When Ba2YNbO6 (Fm-3m) is calculated with MACE-MPA-0 (machine-learned potential), the V/N is 15.7 Å³/atom. When it is measured, the volume is 14.99 Å³/atom (diffraction).
When monoclinic Ga2 In1 N3 (No. 8) is calculated with PET-OMat-S (machine-learned potential), the V/N is 13.1 Å³/atom.
We ran PBEsol on trigonal ordered Al<sub>0.5</sub>Ga<sub>0.5</sub>P (No. 156) and found that its m<sub>h</sub>* (harmonic average over directions) is 0.323 m_e.
We ran PBEsol on rhombohedral Co1 Mn1 S2 (No. 166) (-1% uniaxial deformation along [0001]) and found that its average DOS within approximately ±0.2 eV of the Fermi level is 0.719 states/eV per atom, its average band velocity magnitude at E<sub>F</sub> is 3.207 10⁵ m/s, its spin polarization near the Fermi level is -44.54 %, its max. atomic spin moment m<sub>s</sub> is 3.747 μB, its E(ε) − E(0) is 0.480 meV atom⁻¹ and its applied uniaxial stress (σ > 0 for tension) is -1.030 GPa.
When monoclinic C4 Mo1 Ta2 V1 (No. 12) is calculated with PBE, the average DOS within approximately ±0.2 eV of the Fermi level is 0.372 states/eV per atom.
When Sr3Ca3Au2ZnHg (Amm2) (-2.4% biaxial strain in the (001) plane) is calculated with PBEsol, the unit cell dimension a is 4.241 Å, the lattice constant b is 11.47 Å, the cell length c is 12.04 Å, the crystallographic density D<sub>x</sub> is 5.914 g/cc, the average nearest-neighbor distance ⟨d<sub>NN</sub>⟩ is 3.119 Å and the shortest Au–neighbor distance in the first coordination shell is 2.936 Å.
We ran PBEsol on Zn3HgTe4 (R3m) and found that its enthalpy of formation is -0.30 eV/atom.
When rhombohedral C1 Hf2 N2 Zr2 (No. 160) (+1.5% (0001) biaxial strain) is calculated with rSCAN, the average DOS within approximately ±0.2 eV of the Fermi level is 0.442 states/eV per atom.
When alpha-Sn (Fd-3m) is calculated with SCAN, the V/N is 35.2 Å³/atom. In the lab, it shows a volume of 34.19 Å³/atom (diffraction).
When tetragonal Ag1 Li2 Sn2 (No. 141) is calculated with PBEsol, the average DOS within approximately ±0.2 eV of the Fermi level is 0.244 states/eV per atom.
When orthorhombic Au1 Fe2 Mn1 (No. 25) is calculated with r2SCAN (remark: not the ground state), the average DOS within approximately ±0.2 eV of the Fermi level is 0.543 states/eV per atom, the average band velocity magnitude at E<sub>F</sub> is 4.703 10⁵ m/s, the spin polarization near the Fermi level is -44.76 % and the max. atomic spin moment m<sub>s</sub> is 3.782 μB.
We ran PBE+D3(BJ) on trigonal ordered AlSe<sub>0.75</sub>S<sub>0.25</sub> (No. 156) and found that its m<sub>h</sub>* (harmonic average over directions) is 0.464 m_e, its Hill shear modulus is 19.07 GPa, its Young's modulus E in the Hill approximation is 47.57 GPa, its second-order elastic constant C<sub>11</sub> is 97.50 GPa and its second-order elastic constant C<sub>12</sub> is 26.30 GPa.